* MgCd2ZnTe4 in P-42m: HSE06 computed band gap 2.0 eV
* Mn₂HgGa in P4/mmm, tetragonal, at the lattice parameters of Mn₂ZnGa: MS-B86bl computed band gap 0.0 eV
* Ca₃Ag₂Sn₂As₄ in P3̄m1, trigonal, +0.5% (0001) biaxial strain: HSE06 computed band gap 0.0 eV
* Cs3SF in Pm-3m: DSH computed band gap 3.9 eV
* PbReF6 in R-3m: TM computed band gap 1.6 eV
* Ga₆BN₂As₅ in Cm, monoclinic: LDA (remark: doubtful: the gap is so narrow that the bands may be crossed or inverted) computed band gap 0.1 eV
* LaBaO2Br in I4mm, on the lattice of LaPbO2Br: PBEsol computed band gap 3.4 eV
* Pb₂Hg₃SeTe₄ in I4mm, tetragonal: HSE06 computed band gap 0.0 eV
* zircon-type LuVO4 in I41/amd, +0.5% uniaxial strain along [110]: DD-PBE0 computed band gap 4.9 eV [observed: unstrained LuVO4 (I41/amd): band gap 3.79 eV (normal-incidence reflectance maximum)]
* α-vanadia in Pmmn, orthorhombic: HSE06+D3(BJ) computed band gap 3.5 eV [observed: optical gap 2.11 eV (orthorhombic Pmmn, powder, 300 K, UV-vis diffuse reflectance)]
* ordered Ta₀.₂Nb₀.₈Ru in P2/m, monoclinic, uniaxial strain ε = +2.4% along [001]: r²SCAN computed band gap 0.0 eV
* Tl2SnCl6 in Fm-3m, +0.75% biaxial strain in the (001) plane: HSE06@PBE computed band gap 3.4 eV
* Rh₂Pd₃ in R3̄m, rhombohedral, uniaxial ε_[11̄00] = +1.6%, ε_⊥ = 0: r²SCAN computed band gap 0.0 eV
* lithium metaaluminate in P6₃/mmc, hexagonal: HSE06 computed band gap 5.7 eV
* mercury(II) selenide in I4/mmm, tetragonal: HSE06 computed band gap 0.0 eV [observed: HgSe (F-43m): band gap 0.0 eV (zero-gap material)]
* CsRbNa₂Cd₂O₄ in C2, monoclinic, +2.4% (001) biaxial strain: r2SCANh computed band gap 2.5 eV
* YDS in P2₁/m, monoclinic, +1% (001) biaxial strain: TASK computed band gap 7.7 eV
* CaPdSi₂Ge in I4mm, tetragonal: HISS computed band gap 0.0 eV
* Ti₅Te₄ in I4/m, tetragonal, +0.8% (100) biaxial strain: r²SCAN computed band gap 0.0 eV
* Sc4RhCo2Hg in R-3m: HSE06 computed band gap 0.0 eV
* CrAl₁₂ in Im3̄, cubic: HSE12s computed band gap 0.0 eV
* TaRuW2Mo2 in I4/mmm: LDA computed band gap 0.0 eV
* oxygen in I4/mmm, tetragonal, external pressure of 2 GPa: HSE06+D3(BJ) computed band gap 0.0 eV
* MoRu₅ in Cmmm, orthorhombic, external pressure of 6 GPa: vdW-DF2 computed band gap 0.0 eV
* ordered Sb₂Se₀.₅Te₂.₅ in Imm2, orthorhombic, external pressure of 4.5 GPa: r²SCAN computed band gap 0.0 eV
* Sc₄CdCu₂Zn in R3̄m, rhombohedral, +1.5% equibiaxial strain in (0001), other strain components zero: r2SCAN+D3(BJ)-ATM computed band gap 0.0 eV
* Ag₂InSbSe₄ in F222, orthorhombic: r²SCAN computed band gap 0.0 eV
* CsSiH in P2₁/m, monoclinic: HSE03 computed band gap 0.7 eV
* Ag3InGa2Se6 in C2/m, +4.5% uniaxial strain along [100], other dimensions held: PBEsol computed band gap 0.0 eV
* C46H44N6S2 in P-1: HSE06+D3(BJ) computed band gap 1.3 eV
* URuB₄ in Cmmm, orthorhombic, uniaxial ε_[001] = +3%, ε_⊥ = 0: LDA computed band gap 0.0 eV
* SnGeS₂Se₂, two-dimensional structure: HSEsol computed band gap 1.0 eV